{"compound": "Sn4CuAgNiCo", "space_group": "P2/m, No. 10", "system": "superlattice period 1 + 1", "method": "PBE", "density of states within about 0.4 eV of the Fermi level [states/eV per atom]": 0.594}
{"compound": "indium monotelluride", "system": "atomically thin sheet, two monolayers in the same orientation, tellurium above tellurium", "method": "LDA", "binding energy of the two layers [J/m²]": 0.069}
{"compound": "MoWSeSTe2", "space_group": "P3m1, No. 156", "system": "superlattice period 1 + 1", "method": "SCAN", "computed band gap [eV]": 0.64}
{"compound": "WS2", "system": "sheet", "method": "PBE+D3(BJ)", "ionization energy [eV]": 5.65}
{"compound": "Zn3Mg3SSe5", "space_group": "Cm, No. 8", "system": "superlattice period 1 + 1", "method": "LDA", "hole mass (harmonic mean over directions) [m_e]": 0.409}
{"compound": "germanium selenide", "system": "atomically thin sheet, double layer, interlayer rotation 180°, Ge–Ge eclipsed across the interface", "method": "rev-vdW-DF2", "remark": "doubtful", "electron affinity [eV]": 4.81}
{"compound": "Lu2ScLaO6", "space_group": "P3m1, No. 156", "system": "superlattice period 1 + 1", "method": "PBE", "density [g/cm³]": 7.867, "mean distance to the nearest neighbour [Å]": 2.252, "lattice constant a [Å]": 3.636, "lattice constant c [Å]": 11.61, "mean distance from La to its 7 nearest neighbours [Å]": 2.470, "mean distance from Sc to its 7 nearest neighbours [Å]": 2.292}
{"compound": "Al2PAs", "space_group": "P-4m2", "method": "PBEsol", "mean electron effective mass [m_e]": 0.29}
{"compound": "PbHgTe2", "system": "sheet, two layers, parallel, Te over a hollow", "method": "HSE06", "remark": "doubtful: the k-mesh, or the interpolation on it, may be too coarse", "computed smallest direct gap [eV]": 0.816}
{"compound": "hexagonal GaInO3", "space_group": "P63/mmc", "method": "PBE", "remark": "doubtful: it includes the strain energy of another functional's geometry", "formation energy [eV/atom]": -1.67}
{"compound": "Zn2Cd4Se3S3", "space_group": "Pc, No. 7", "system": "superlattice period 2 + 2", "method": "revPBE+D3(BJ)", "hole mass (harmonic mean over directions) [m_e]": 0.292}
{"compound": "ZrHfH4", "space_group": "R-3m, No. 166", "method": "r²SCAN", "formation energy [eV/atom]": -0.58}
{"compound": "bismuth sulfide", "system": "atomically thin sheet, parallel bilayer, S-on-Bi stacking", "method": "HSE06@PBE", "computed band gap [eV]": 1.36}
{"compound": "carbon", "system": "atomically thin sheet", "method": "rVV10", "remark": "doubtful", "work function [eV]": 4.29}
{"compound": "Ag2PtNiMo4", "space_group": "Pmm2, No. 25", "system": "superlattice period 1 + 1", "method": "PBE", "density [g/cm³]": 11.53, "mean distance to the nearest neighbour [Å]": 2.705, "lattice constant a [Å]": 2.721, "lattice constant b [Å]": 4.508, "lattice constant c [Å]": 10.02, "mean distance from Pt to its 12 nearest neighbours [Å]": 2.818}
{"compound": "SnPb", "space_group": "P4/mmm", "system": "1 + 1 superlattice", "method": "PBE", "computed band gap [eV]": 0.00}
{"compound": "Co4AgAuZn2", "space_group": "P2/m", "system": "1 + 1 superlattice", "method": "WC", "net magnetic moment [μB/atom]": 0.71}
{"compound": "Sn2CuPd", "space_group": "Pmma, No. 51", "method": "PBE", "density [g/cm³]": 8.412, "mean distance to the nearest neighbour [Å]": 2.727, "lattice constant a [Å]": 5.452, "lattice constant b [Å]": 4.128, "lattice constant c [Å]": 7.147, "mean distance from Pd to its 8 nearest neighbours [Å]": 2.752}
{"compound": "TaCuO3", "space_group": "R-3c, No. 167", "method": "PBEsol", "remark": "doubtful", "hole mass (harmonic mean over directions) [m_e]": 3.051}
{"compound": "SnGeS2Se2", "space_group": "P3m1, No. 156", "system": "superlattice period 1 + 1", "method": "PBEsol+D3(BJ)", "elastic constant C44 [GPa]": 14.65, "Poisson's ratio (Hill average)": 0.289}
{"compound": "MoReW2Se8", "space_group": "P-6m2, No. 187", "system": "superlattice period 1 + 1", "method": "r2SCAN+rVV10", "net magnetic moment [μB/atom]": 0.08}
{"compound": "NiCoRhRu", "space_group": "Pm, No. 6", "system": "superlattice period 1 + 1", "method": "PBEsol", "net magnetic moment [μB/atom]": 0.58}
{"compound": "MoZr2HfC2N2", "space_group": "Pm, No. 6", "system": "superlattice period 2 + 2", "method": "r²SCAN", "mean distance from N to its 6 nearest neighbours [Å]": 2.317, "mean distance from C to its 6 nearest neighbours [Å]": 2.314}
{"compound": "cubic Laves phase Zn2Hf", "method": "PBE", "density [g/cm³]": 10.36, "mean distance to the nearest neighbour [Å]": 2.747, "lattice constant a [Å]": 7.346, "mean distance from Hf to its 16 nearest neighbours [Å]": 3.079, "experimental value": "a = 7.32 Å (experimental value quoted from Drašner and Blažina)"}
{"compound": "TiSSe", "system": "atomically thin sheet, parallel bilayer, Se-on-Ti stacking", "method": "PBE+D3(BJ)", "lattice constant a [Å]": 3.419, "mean distance to the nearest neighbour [Å]": 2.454, "height between the outermost atoms [Å]": 9.006, "spacing of the two layers' centres [Å]": 6.005}
{"compound": "Pb3CdSe2S2", "space_group": "R3m", "system": "2 + 2 superlattice", "method": "LDA (VWN)", "mean electron effective mass [m_e]": 0.14}
{"compound": "VTeSe", "system": "sheet, two layers, turned 180°, Se over a hollow", "method": "LDA", "remark": "doubtful", "density of states within about 0.2 eV of the Fermi level [states/eV per atom]": 0.800, "spin polarisation near the Fermi level [%]": -6.36}
{"compound": "Zn2STe", "space_group": "P-4m2, No. 115", "method": "PET-OMat-S (machine-learned potential)", "formation energy [eV/atom]": -0.59}
{"compound": "In2AlGaP2As2", "space_group": "P1", "system": "2 + 2 superlattice", "method": "MS2", "mean electron effective mass [m_e]": 0.08}
{"compound": "CdMgSi2As4", "space_group": "I-4, No. 82", "method": "MACE-MPA-0 (machine-learned potential)", "volume [Å³/atom]": 24.4}
{"compound": "Mo4WTa", "space_group": "Cmmm, No. 65", "system": "superlattice period 1 + 1", "method": "PET-MAD-S 1.6 (machine-learned potential)", "formation energy [eV/atom]": -0.04}
{"compound": "La2Br3Cl3", "space_group": "P-6", "system": "1 + 1 superlattice", "method": "HSE06@PBE", "computed band gap [eV]": 5.92}